{"formula": "tetragonal PtCo₆Mn", "sg": "P4/mmm, No. 123", "case": "+1.5% biaxial strain in (100), no Poisson relaxation", "xc": "PBE", "magnetic moment [μB/atom]": 1.53}
{"formula": "delafossite CrAgO₂", "xc": "PBE", "remark": "not the ground state", "magnetic moment [μB/atom]": 0.75}
{"formula": "Cu2FeSnS4", "sg": "I-42m", "xc": "PBE", "magnetic moment [μB/atom]": 0.49}
{"formula": "cubic FeRu", "sg": "Pm3̄m, No. 221", "xc": "PBE", "magnetic moment [μB/atom]": 1.49}
{"formula": "VPdSi", "sg": "P-62m", "xc": "vdW-DF-C09", "remark": "not the ground state", "magnetic moment [μB/atom]": 0.37}
{"formula": "tetragonal Ga₄NiMg", "sg": "I4/mcm, No. 140", "xc": "PBE", "magnetic moment [μB/atom]": 0.00}
{"formula": "orthorhombic NiCr₂B₂", "sg": "Cmcm, No. 63", "xc": "PBE", "magnetic moment [μB/atom]": 0.01}
{"formula": "tetragonal Au₄V", "sg": "I4/m, No. 87", "case": "+2.4% biaxial strain in (110), no Poisson relaxation", "xc": "PBEsol", "magnetic moment [μB/atom]": 0.43, "lab value": "unstrained Au4V (I4/m): saturation moment per atom = 0.2 μB (approximate, one of several experimental values)"}
{"formula": "tetragonal NiKO₂", "sg": "I4̄2d, No. 122", "xc": "LDA", "magnetic moment [μB/atom]": 0.00}
{"formula": "Bi2RuAlO6", "sg": "P4/mmm", "case": "at 8 GPa", "xc": "HSEsol", "magnetic moment [μB/atom]": 0.12}
{"formula": "L12 Pt3Fe", "sg": "Pm-3m", "xc": "RPBE", "remark": "not the ground state", "magnetic moment [μB/atom]": 1.10, "lab value": "Pt3Fe (disordered, Fm-3m): saturation moment per atom = 1 μB (disordered by plastic deformation, 24.9 at.% Fe)"}
{"formula": "α-NiS", "case": "with the lattice vectors of NiAs", "xc": "revPBE", "magnetic moment [μB/atom]": 0.00}
{"formula": "orthorhombic Cr₄OSe₃Cl₄", "sg": "Pmm2, No. 25", "case": "with the lattice vectors of Cr₄OS₃Cl₄", "xc": "PBE", "magnetic moment [μB/atom]": 1.00}
{"formula": "cubic Mn₄LiNaS₈", "sg": "F4̄3m, No. 216", "xc": "r2SCAN", "magnetic moment [μB/atom]": 0.98}
{"formula": "orthorhombic NiBaF₄", "sg": "Cmc2₁, No. 36", "case": "uniaxial [100] strain of -1.5%", "xc": "vdW-DF", "magnetic moment [μB/atom]": 0.33}
{"formula": "tetragonal Cd₃AgPt₃Co", "sg": "P4mm, No. 99", "case": "with the lattice vectors of CoNi₃AgCd₃", "xc": "PBE", "magnetic moment [μB/atom]": 0.20}
{"formula": "trigonal VMoS₄", "sg": "P3̄m1, No. 164", "case": "uniaxial [11̄00] strain of -0.5%", "xc": "LAK", "magnetic moment [μB/atom]": 0.16}
{"formula": "tetragonal B₂CoNi", "sg": "P4/mmm, No. 123", "xc": "PBE", "magnetic moment [μB/atom]": 0.17}
{"formula": "TaV3O8", "sg": "Amm2", "xc": "HSEsol", "magnetic moment [μB/atom]": 0.33}
{"formula": "hexagonal CrLaGe₃", "sg": "P6₃/mmc, No. 194", "case": "biaxially strained by -3% in the (0001) plane", "xc": "r²SCAN+rVV10", "magnetic moment [μB/atom]": 0.38, "lab value": "unstrained CrLaGe3 (hexagonal, P63/mmc): saturation moment per atom = 0.25 μB"}
{"formula": "orthorhombic V₂HfO₆", "sg": "C222, No. 21", "case": "biaxially strained by -1% in the (100) plane", "xc": "vdW-DF-C09", "magnetic moment [μB/atom]": 0.22}
{"formula": "Fe₂AsI", "case": "2D sheet, uniaxial strain of +1% in the sheet plane, transverse to the shortest primitive vector", "xc": "rVV10", "magnetic moment [μB/atom]": 1.27}
{"formula": "cubic GaMn₃", "sg": "Pm3̄n, No. 223", "case": "uniaxial [111] strain of +1%", "xc": "r2SCAN", "magnetic moment [μB/atom]": 2.89, "lab value": "unstrained GaMn3 (D022, I4/mmm): saturation moment per atom = 0.26 μB"}
{"formula": "Cu5CdVO6", "sg": "Cc", "xc": "PBE+U", "magnetic moment [μB/atom]": 0.00}
{"formula": "trigonal BaBVO₅", "sg": "P3₂21, No. 154", "xc": "r2SCAN", "magnetic moment [μB/atom]": 0.00}
{"formula": "orthorhombic AlCuFe₂", "sg": "Pmmm, No. 47", "xc": "PBEsol", "magnetic moment [μB/atom]": 1.12, "lab value": "AlCuFe2 (F-43m): saturation moment per atom = 0.825 μB (polycrystal, 5 K, SQUID magnetometry at 5 T)"}
{"formula": "orthorhombic PdPtFe", "sg": "Imm2, No. 44", "case": "with the lattice vectors of FePtNi", "xc": "PBE", "magnetic moment [μB/atom]": 1.16}
{"formula": "Fe4RhCo3", "sg": "P4/mmm", "case": "at 9 GPa", "xc": "r2SCAN", "magnetic moment [μB/atom]": 2.34}
{"formula": "tetragonal NiNa₅SC₂", "sg": "P4/mmm, No. 123", "case": "with the lattice vectors of Na₅NiSO₂", "xc": "PBEsol", "magnetic moment [μB/atom]": 0.11}
{"formula": "Co", "sg": "Fm-3m", "case": "+1.2% biaxial strain in the (001) plane", "xc": "PBEsol", "magnetic moment [μB/atom]": 1.63, "lab value": "unstrained Co (fcc, Fm-3m): saturation moment per atom = 1.7 μB (bulk phase value)"}
{"formula": "VPtSe4", "sg": "C2/m", "xc": "PBE+D3(BJ)", "magnetic moment [μB/atom]": 0.20}
{"formula": "tetragonal Pd₃Co₃Fe₂", "sg": "P4mm, No. 99", "xc": "PBE", "magnetic moment [μB/atom]": 1.46}